First-principles data

formula  symmetry  system  method  result  measured
FrBaCrF5  I4/mmm  -  r2SCAN+U+rVV10  calculated minimum direct band gap 2.55 eV  -
CoMnS2  #26  element: Co  r2SCAN+U+V  average Hubbard interaction ⟨U⟩ by the linear-response (LR) method at the r2SCAN level 5.79 eV; mean linear-response V (metal–ligand, r2SCAN) 0.34 eV  -
BaSeS2  #113  -  GGA-PBE  atomic volume 26.2 Å³ per atom  -
TaCrGe  #189  -  r²SCAN  maximum on-site magnetic moment 2.49 Bohr magnetons; saturation magnetization 0.59 T; modulus of the electron spin polarization P(EF) 54 %  -
PbCdF6  #148  -  r2SCAN+rVV10  atomic volume 11.8 Å³ per atom  -
MgNi3B2  P6222  -  GGA-PBE  crystallographic density Dx 6.10 g/cc; E_compound − E_competing phases -102 meV atom⁻¹; cohesive energy Ec 5.10 eV/atom; density of states at the Fermi level 0.26 per eV per atom  -
K2LiAlF6  #166  -  GGA-PBE  crystallographic density Dx 2.84 g/cc; E_compound − E_competing phases -22 meV atom⁻¹; cohesive energy Ec 4.57 eV/atom  K2LiAlF6 (high-temperature form, P3m1): density = 2.996 g/cm³ (single crystal, directly measured density)
K3Na3Lu8O15  #12  -  r2SCANh  magnetization M 0.00 Bohr magnetons per atom  -
2H-copper scandium oxide  -  -  HSE  calculated minimum direct band gap 3.77 eV; crystallographic density Dx 4.56 g/cc; E_compound − E_competing phases -14 meV atom⁻¹  CuScO2 (3-layer polytype, R-3m): optical gap = 3.88 eV (powder, UV-vis absorption spectra)
Ge2SbTe2  #160  -  r2SCAN+D4  crystallographic density Dx 6.07 g/cc; E_compound − E_competing phases 48 meV atom⁻¹; density of states at the Fermi level 0.00 per eV per atom  -
La2MoO6  #15  -  GGA-PBE  atomic volume 15.2 Å³ per atom  La2MoO6 (I-42m): volume = 14.85 Å³/atom (diffraction)
SrCa2TeO6  #7  -  HSE  calculated energy gap 5.39 eV  -